Computed values

MoV2Te6 (C2/m) (-0.75% uniaxial deformation along [010]) was studied in HSE06+D3(BJ), where its volume equals 22.5 Å³ per atom.

In2Al2P3Bi (Amm2) was studied in hybrid DFT (HSE06), where its calculated band gap equals 0.70 eV.

Ba2MgMoO6 (Fm-3m) was studied in TASK, where its calculated smallest direct gap equals 2.960 eV. Experimentally, it has a band gap of 2.7 eV (powder, diffuse reflectance).

Within DFT-PBEsol, TiPdTe4 (P-3m1) (remark: without LO-TO splitting) is found to have a top optical phonon of 263 cm⁻¹.

Zr2S (P-3m1) was studied in DFT-PBEsol, where its bulk modulus equals 127 GPa.

Zn4Cd3O7 (R3m) was studied in hybrid DFT (HSE06), where its calculated band gap equals 1.31 eV.

Within DFT (r2SCAN), Zn3PdAg (C2/c) is found to have a mean distance from the Zn site to its 12 nearest neighbours of 2.749 Å.

3R-MoS2 (R3m) was studied in GFN1-xTB (tight binding) (remark: doubtful: it relaxed to a cell whose proportions differ from the given one's by over 8%), where its lowest optical phonon at the zone centre (negative if imaginary) equals 239.8 cm⁻¹.